When Hf₄S₃Se₄Te in P3m1 is calculated with rVV10, the formation energy per atom is -1.36 eV atom⁻¹.
We ran AM05+U on the neutral Cu interstitial in Ba₂ZrGeO₆ in Fm-3m (40 atoms/cell) (remark: doubtful) and found that its total magnetic moment per cell is 0.004 μB and its largest on-site spin moment is 0.000 μB.
When ZrReSe₄ in P-1 is calculated with r2SCAN+D3(BJ), the lattice parameter a is 6.696 Å, the unit-cell edge length b is 6.947 Å and the lattice parameter c is 7.013 Å.
We ran HSE06 on a (110) slab of Sc₃RhGa₂ in P4/mmm (4.6 Å slab) and found that its density of states within about 0.2 eV of the Fermi energy is 0.813 states/eV per atom.
We ran PBEsol on a neutral missing Si atom (next to 8 Mo and 2 Si) in TaMo₄Si₃ in C2/c (32-atom supercell, referenced to the pure elements) and found that its E_form is 2.66 eV.
When a (10-10) slab of ZrNb₂CN₂ in P-3m1 (10.9 Å slab) is calculated with PBEsol, the surface energy σ is 2.65 J m-2.
When CsRbMgFeH₆ in P3m1 is calculated with PBEsol+DMFT, the largest local d moment surviving at long times in the paramagnet is 0.056 μB and the largest equal-time local magnetic moment of any d shell is 1.245 μB.
When LaPdSi in I41md is calculated with PBEsol+SOC, the density of states within about 0.4 eV of the Fermi energy is 0.672 states/eV per atom.
We ran r2SCAN on LaIr₆Sn₄ in P-6m2 and found that its density of states within about 0.4 eV of the Fermi energy is 0.440 states/eV per atom.
We ran r2SCAN on HfPt6Al in P4/mmm and found that its lattice parameter a is 3.961 Å, its lattice parameter c is 7.858 Å, its ρ_calc is 18.54 g/cm³, its mean nearest-neighbour (NN) spacing is 2.771 Å and its average bond length from Al to its 12 closest atoms is 2.774 Å.
We ran r2SCAN on a (100) slab of Ba₂NiB₂O₆ in C2/m (12.3 Å slab) and found that its largest on-site spin moment is 1.729 μB.
We ran r2SCAN+D4 on a 2D sheet of 12H polytype of cadmium iodide in P-3m1 (2 layers thick) and found that its calculated lowest direct band-gap energy E_dir is 3.015 eV. Experiment gives CdI2 (P63mc) a smallest direct gap of 3.8 eV (at an unstated temperature, by optical reflectivity, on a single crystal).